Computed values

- Ca3MgTe4 (#221): HSE06 computed Eg 0.92 eV
- TaPd (#129): HSE06 computed Eg 0.00 eV
- MgHgSe2 (#156): PBEsol (remark: doubtful: the gap is so narrow that the bands may be crossed or inverted) computed Eg 0.11 eV
- β-TeO3, at 4 GPa: TASK computed Eg 2.60 eV [measured: TeO3 (R-3c) at ambient pressure: band gap = 3.1 eV (reanalysis of a published diffuse reflectance spectrum)]
- Ag2CdZn3Al2S8 (P1): mBEEF computed Eg 2.69 eV
- CsKSe (#166): HSE06 computed Eg 2.76 eV
- PdAu4Sn (C2/m), +2.25% biaxial strain in the (010) plane, other dimensions held: BEEF-vdW computed Eg 0.00 eV
- In3NAs2 (#156): revTPSS computed Eg 0.00 eV
- Nb3In (Pm-3n), +1% biaxial strain in the (110) plane: PBEsol computed Eg 0.00 eV [measured: unstrained Nb3In (Pm-3n): band gap = 0 eV (a metal, no gap)]
- CdMg4O5 (#119): HSE06 computed Eg 3.34 eV
- Ag2Ge (#2): HSE06 computed Eg 0.00 eV
- In2AgSn2 (#164): HSE06 computed Eg 0.00 eV